DFT results

1. TiNb4Mo3 in P4mm: r²SCAN volume 16.8 Å³/atom
2. NaCuAu in Imma: r²SCAN+rVV10 volume 17.1 Å³/atom
3. ZrAsSe in Immm: r²SCANh volume 20.5 Å³/atom
4. Ca<sub>3</sub>Mn<sub>2</sub>O<sub>7</sub> in I4/mmm: r²SCAN volume 11.0 Å³/atom [experiment: Ca3Mn2O7 (Cmcm): volume = 11.21 Å³/atom (diffraction)]
5. Sc<sub>3</sub>MgIn in Cmcm: r²SCAN volume 23.1 Å³/atom
6. Zr<sub>3</sub>Cd<sub>3</sub>N in Fd-3m: r²SCAN+rVV10 volume 18.2 Å³/atom
7. La<sub>2</sub>CuSi<sub>3</sub> in Fmmm: r²SCAN volume 21.4 Å³/atom
8. PbSn<sub>3</sub>Te<sub>4</sub> in R3m, spin polarization neglected: HSEsol volume 31.9 Å³/atom
9. NiAs-type CuSn: r²SCAN volume 18.6 Å³/atom [experiment: volume = 19.33 Å³/atom (diffraction)]
10. orthorhombic perovskite CaTiO<sub>3</sub>: r²SCAN+rVV10 volume 11.1 Å³/atom [experiment: volume = 11.18 Å³/atom (diffraction)]
11. BiTe<sub>7</sub>S<sub>16</sub> in R-3m: HSE06+D3 volume 23.4 Å³/atom
12. alluaudite-type NaMnFe<sub>2</sub>(PO<sub>4</sub>)<sub>3</sub>: r²SCAN+U volume 11.6 Å³/atom
13. Be7ZnSn8Sb16 in I-4: HSEsol volume 27.6 Å³/atom
14. Sr<sub>3</sub>Nb<sub>4</sub>O<sub>12</sub> in Im-3: r²SCAN+rVV10 volume 13.3 Å³/atom
15. Mo<sub>2</sub>O<sub>3</sub> in R-3c: r²SCAN volume 10.4 Å³/atom
16. BiAlO<sub>3</sub> in Pcca: HSE06 volume 13.4 Å³/atom
17. Bi<sub>3</sub>In<sub>4</sub>S<sub>10</sub> in P-1: r²SCAN+rVV10 volume 23.0 Å³/atom
18. MgCN<sub>2</sub> in R-3m: r²SCAN+rVV10 volume 10.8 Å³/atom
19. Sr<sub>2</sub>Au<sub>3</sub>As in Imm2: r²SCAN volume 25.1 Å³/atom
20. CuHg<sub>2</sub>BSe<sub>4</sub> in I-4: r²SCAN volume 22.4 Å³/atom
21. Tl<sub>2</sub>Nb<sub>3</sub>Se<sub>6</sub> in R32: r²SCAN volume 24.6 Å³/atom
22. K2NiF4-type Ba<sub>2</sub>PbO<sub>4</sub>: r²SCAN volume 17.8 Å³/atom [experiment: volume = 17.44 Å³/atom (diffraction)]
23. Ge<sub>2</sub>Te<sub>3</sub> in C2/m: r²SCAN+rVV10 volume 35.3 Å³/atom
24. SiAs in P-3m1: r²SCAN+D4 volume 23.0 Å³/atom